Calculated properties

| crystal | symmetry | case | observed | method | remark | result |
|---|---|---|---|---|---|---|
| WNb2 | #164 | - | - | DFT-r2SCAN | - | lowest zone-center optical phonon frequency (negative if imaginary) 148.3 cm⁻¹ |
| WReTe4 | #187 | at 6 GPa | - | DFT-r2SCAN | - | average DOS within approximately ±0.2 eV of the Fermi level 0.536 states/eV per atom |
| TiO2-B | - | - | TiO2 (P42/mnm): volume = 10.40 Å³/atom (diffraction) | PET-OMat-S (machine-learned potential) | - | average volume per atom 12 A^3/atom |
| Rb3Sr | Pm-3m | - | - | DFT-PBEsol | - | average DOS within approximately ±0.2 eV of the Fermi level 1.105 states/eV per atom; average electron speed at the Fermi level 4.618 10⁵ m/s |
| Ba3ZrTi2O9 | P4mm | -2% biaxial strain in the (001) plane | - | rigid-ion Morse (force field) | doubtful | average volume per atom 13 A^3/atom |
| YIn2N3 | #164 | - | - | DFT-PBE | - | D_calc 7.339 g cm⁻³; average nearest-neighbor distance 2.386 angstrom; lattice constant a 3.407 angstrom; lattice constant c 8.115 angstrom; In-site bond length averaged over the 6 nearest neighbours 2.385 angstrom |
| Mo2Se3Te | P3m1 | -1.5% uniaxial strain along [11-20], other dimensions held | - | MACE-MPA-0+D3(BJ) (machine-learned potential) | - | lowest zone-center optical phonon frequency (negative if imaginary) 21.12 cm⁻¹ |
| Fe2CoNi5 | Pmmm | - | - | DFT-r2SCAN | - | net magnetic moment μ 1.4 μ_B/atom |
| La2RuTiO6 | #148 | - | - | DFT-PBE | - | electron effective mass m* 0.86 m_0 |
| Pb2HfTiO6 | #99 | - | - | DFT-PBEsol | - | D_calc 9.133 g cm⁻³; average nearest-neighbor distance 2.044 angstrom; lattice constant a 5.640 angstrom; lattice constant c 4.211 angstrom; shortest Pb–X distance (X any atom) 2.525 angstrom |
| WVO4 | I-4m2 | - | - | DFT-PBE | - | net magnetic moment μ 0.4 μ_B/atom |
| graphite (C) | #194 | +1% biaxial strain in the (0001) plane | unstrained C (P63/mmc): volume = 8.82 Å³/atom (diffraction) | rev-vdW-DF2 | - | average volume per atom 9 A^3/atom |
| ScTaNb2Mn2 | #44 | at 10 GPa | - | DFT-PBEsol | - | lattice constant a 5.021 angstrom; lattice constant b 5.301 angstrom; lattice constant c 6.808 angstrom; D_calc 9.559 g cm⁻³; average nearest-neighbor distance 2.586 angstrom; smallest first-neighbour distance of tantalum 2.757 angstrom |
| Mo3CrN4 | #12 | +1% uniaxial strain along [0001] | - | DFT-HSE06 | - | net magnetic moment μ 0.0 μ_B/atom |
| VMoZn6 | #123 | +0.8% biaxial strain in the (100) plane | - | PW91 | - | average DOS within approximately ±0.2 eV of the Fermi level 0.313 states/eV per atom |
| Hf3ZrO8 | #111 | +1% biaxial strain in the (001) plane | - | DFT-PBEsol | - | average volume per atom 11 A^3/atom |